| Crystal | Space group | Case | Functional | Result | lab value |
|---|---|---|---|---|---|
| Sb2Se3 (antimony selenide) | Pnma | - | PET-OMAD-S+D3(BJ) (machine-learned potential) | enthalpy of formation -0.25 eV per atom | formation enthalpy = -127.6 kJ/mol (orthorhombic, 298 K) |
| Ga3NPAs | P3m1 | (11-20)-oriented surface, 5.6 Å thick | DFT-PBE | calculated E_g^dir 0.931 eV | - |
| SnPtSe4 | C2/m | two-dimensional crystal, 1 ML | PBE+D3(BJ) | ionization potential 5.44 eV | - |
| WGeSi | - | film, in (001) orientation,, approximately 12 Å in thickness, {110}-oriented in the parent tetragonal frame, tantalum in place of the outermost germanium | DFT-PBEsol | average nearest-neighbor distance 2.573 Å; distance between the outermost atomic planes 9.989 Å; shortest interatomic distance between a substituted site and the remainder of the film 2.647 Å | - |
| PdTa2Se5 | Cmcm | two-dimensional crystal, 1 ML | optB88-vdW | near-Fermi-level density of states (DOS, window half-width ≈ 0.2 eV) 0.217 states/eV per atom | - |
| 1T-nickel ditelluride | - | (10-11)-oriented surface, 11.1 Å thick | DFT-PBEsol | E_vac − E_F 4.90 eV | NiTe2 (P-3m1): work function = 4.5 eV (single crystal, (0001) face, 300 K, low-energy cutoff in two-photon photoemission) |
| Sn3PbS2Se2 | - | two-dimensional crystal | DFT-PBEsol | average nearest-neighbor distance 2.655 Å; distance between the outermost atomic planes 2.849 Å; unit cell dimension a 8.294 Å; unit-cell edge length b 8.560 Å; avg. distance from Sn to its 3 NNs 2.739 Å; avg. distance from Pb to its 3 NNs 2.840 Å | - |
| Li3Ag2 | P4/mmm | (110)-oriented surface, 4.5 Å thick | PBE+D4 | E_vac − E_F 3.32 eV | - |